When the (001) surface of Nb3WMo2 (Imma) (20.3 Å film) is calculated with hybrid DFT (HSE06), the calculated E_gap is 0.0 eV.
When Ca2BiSb (R3m) is calculated with hybrid DFT (HSE06), the calculated E_gap is 0.0 eV.
When the (010) facet of RuRh2Pt6 (C2/m) (film thickness 7.7 Å) is calculated with optPBE-vdW, the calculated E_gap is 0.0 eV.
When Ti2CoPd (Cmmm) is calculated with WC, the calculated E_gap is 0.0 eV.
When CuAg3V4O12 (Immm) is calculated with DFT (PBEsol), the calculated E_gap is 0.0 eV.
We ran DFT (PBEsol) on MnPd3PtZn3 (Pmmm) and found that its calculated E_gap is 0.0 eV.
When the (11-20) facet of Hf2TaC2N (P3m1) (film thickness 9.6 Å) is calculated with DFT (PBEsol), the calculated E_gap is 0.0 eV.
When Li4CuNBr2 (Immm) is calculated with HISS+SOC, the calculated E_gap is 2.8 eV.
When the (001) facet of PdNi4Cu4 (I4/mmm) (film thickness 7.1 Å) is calculated with optPBE-vdW, the calculated E_gap is 0.0 eV.
When the (11-20) facet of MgScCu2Ga2 (P-3m1) (film thickness 6.4 Å) is calculated with HISS+SOC, the calculated E_gap is 0.0 eV.
When Hf3TiMn3Ir (Pmmm) is calculated with DFT (r2SCAN) (remark: doubtful), the calculated E_gap is 0.0 eV.
When the (010) surface of TiCo (Pnma) (6.1 Å film) is calculated with DFT (r2SCAN), the calculated E_gap is 0.0 eV. As measured, bulk TiCo (Pm-3m) has a band gap of 0 eV (a metal, no gap).
We ran hybrid DFT (HSE06) on Ba2GeO4 (I4/mmm) and found that its calculated E_gap is 4.2 eV.
When the (100) surface of ZrTiO4 (P-421m) (7.1 Å film) is calculated with DFT (PBEsol), the calculated E_gap is 2.7 eV. In experiments on bulk ZrTiO4 (alloy, Pbcn), the band gap is 3.65 eV (diffuse reflectance at room temperature).
When Bi2SSe2 (Pnma) is calculated with hybrid DFT (HSE06), the calculated E_gap is 1.6 eV.
When LaY3O6 (Cm) is calculated with DFT (LDA), the calculated E_gap is 4.0 eV.
When the (0001) facet of Co3Al4 (R-3m) (film thickness 12.8 Å) is calculated with HSE03, the calculated E_gap is 0.0 eV.
When InAl3As3Sb (P3m1) is calculated with hybrid DFT (HSE06), the calculated E_gap is 1.1 eV.
We ran hybrid DFT (HSE06) on CrRu2Zn (P4/mmm) and found that its calculated E_gap is 0.0 eV.
We ran MS-B86bl on Ta6FeAl2 (P-62m) and found that its calculated E_gap is 0.0 eV.
We ran HISS on the (010) surface of CdZn2Te3 (Imm2) (6.6 Å film) and found that its calculated E_gap is 2.5 eV.
When Nb5Pt (P-1) is calculated with HSE03, the calculated E_gap is 0.0 eV.
We ran DFT (r2SCAN) on RaF2 (Fm-3m) and found that its calculated E_gap is 6.6 eV.
When Ba3Se2Po (P-3m1) is calculated with hybrid DFT (HSE06), the calculated E_gap is 2.1 eV.